Simulation summary

crystal & space group & system & experimental value & functional & remark & result \\
\hline
Fe2Rh3In & P-3m1 & - & - & r2SCAN & - & N(E) within ~0.2 eV of E$_{F}$ 0.741 states/eV per atom; spin polarization near the Fermi level -68.11 %; maximum site-projected spin moment 3.334 Bohr magnetons \\
W$_{3}$VS$_{8}$ (tungsten vanadium sulfide) & Pmm2, No. 25 & -0.8% uniaxial strain along [100] & - & LDA & - & N(E) within ~0.4 eV of E$_{F}$ 0.235 states/eV per atom \\
CaTe (calcium telluride) & F-43m, No. 216 & - & CaTe (Fm-3m): optical gap = 4.1 eV & GW (G0W0 from PBE) & - & calculated band gap E$_{g}$ 4.44 eV \\
Ru7Ir3 & P3m1 & - & - & PBEsol & - & formation energy per atom -0.03 eV atom⁻¹ \\
MoSbBr & P-6m2, No. 187 & at 3 GPa & - & PBE+D3(BJ) & - & unit cell dimension a 3.205 Å; c-axis lattice parameter 13.83 Å; density 8.033 g cm⁻³; mean nearest-neighbour (NN) spacing 2.701 Å; distance from molybdenum to the closest atom in its first coordination shell 2.636 Å; longest Mo bond length in the first coordination shell 2.766 Å \\
periclase (MgO) & - & +1.5% biaxial strain in the (111) plane & unstrained MgO (Fm-3m): band gap = 7.77 eV & LAK & - & calculated E$_{g}$^dir 5.590 eV \\
Zn2SeTe & P3m1 & - & - & PBE & - & formation energy per atom -0.55 eV atom⁻¹ \\
CuInO$_{2}$ (copper indium oxide) & P6$_{3}$/mmc, No. 194 & on the lattice of CuGaO2 & - & PBEsol & - & calculated E$_{g}$^dir 1.359 eV \\
TiS$_{2}$ (titanium sulfide) & Pca2$_{1}$, No. 29 & on the lattice of HfS2 & - & r2SCAN & - & mean nearest-neighbour (NN) spacing 2.393 Å; average nearest-neighbor distance at the 7-coordinate Ti site 2.604 Å \\
AlNbO4 & P-4m2 & - & - & PBE0@PBE & - & calculated band gap E$_{g}$ 4.90 eV \\
ordered Ge$_{0.5}$Si$_{0.5}$O$_{2}$ & I-4, No. 82 & -3% biaxial strain in the (001) plane & - & PBE0 & doubtful: it includes the strain energy of another functional's geometry & energy relative to the unstrained structure 6.887 meV/atom \\
Rb2InGaSe4 & I-42m & - & - & AM05 & - & average volume per atom 30.1 Å^3/atom \\
Hg2MgSTe2 & Imm2 & - & - & LDA & - & calculated band gap E$_{g}$ 0.00 eV \\
AlB$_{3}$P$_{4}$ & P-43m, No. 215 & - & - & MACE-MPA-0 (machine-learned potential) & - & average volume per atom 13.3 Å^3/atom \\
HfSiC$_{2}$ & P3m1, No. 156 & -1.5% biaxial strain in the (11-20) plane & - & optB88-vdW & - & electron effective mass m* 0.54 m_0 \\
LaMnGa2 & P4/mmm & +2.4% biaxial strain in the (001) plane, other dimensions held & - & r2SCAN & - & N(E) within ~0.2 eV of E$_{F}$ 0.493 states/eV per atom; mean Fermi velocity ⟨v$_{F}$⟩ 4.251 10⁵ m/s; spin polarization near the Fermi level -15.46 %; maximum site-projected spin moment 3.826 Bohr magnetons \\
GaSc$_{2}$B$_{3}$Sb$_{6}$ & P3m1, No. 156 & - & - & PET-MAD-S 1.6 (machine-learned potential) & - & lowest zone-center optical phonon frequency (negative if imaginary) -28.21 cm⁻¹ \\
SrTiO$_{3}$ (strontium titanium oxide) & Imma, No. 74 & -1.5% uniaxial strain along [100] & unstrained SrTiO3 (Pm-3m): density = 5.1 g/cm³ & PBEsol & - & unit cell dimension a 5.425 Å; b-axis length 7.802 Å; c-axis lattice parameter 5.546 Å; density 5.191 g cm⁻³; mean nearest-neighbour (NN) spacing 2.075 Å; distance from titanium to the closest atom in its first coordination shell 1.945 Å \\
3R-MoSe2 & R3m & +1.5% biaxial strain in the (0001) plane & MoSe2 (3-layer polytype, R3m): optical gap = 1.51 eV (nanostructure, 2 layers, photoluminescence) & r2SCAN0 & - & calculated band gap E$_{g}$ 1.91 eV \\
CaCd$_{2}$ intermetallic & I4/mmm, No. 139 & - & - & PET-OMat-S (machine-learned potential) & doubtful: it relaxed to a cell whose proportions differ from the given one's by over 8% & formation energy per atom -0.29 eV atom⁻¹ \\
Na2NiO2 & Immm & +3% uniaxial strain along [100] & - & GW (G0W0 from PBE) & - & calculated band gap E$_{g}$ 2.03 eV \\
WRe$_{2}$S$_{6}$ (tungsten rhenium sulfide) & - & freestanding sheet & - & HSE06@PBE & - & CBM depth below vacuum 4.09 eV \\
InAlSn$_{2}$O$_{6}$ (indium aluminum tin oxide) & R3, No. 146 & +0.5% biaxial strain in the (0001) plane & - & PBEsol & - & lattice strain Δd/d$_{0}$ of the (0001) planes -0.515 % \\
Nb4C3N & Pm-3m & - & - & RPBE & - & arithmetic mean of the Voigt and Reuss shear moduli 179.6 GPa; aggregate Young's modulus Y (VRH) 446.5 GPa; C$_{11}$ 613.4 GPa; C$_{12}$ 127.2 GPa; C$_{44}$ 146.4 GPa \\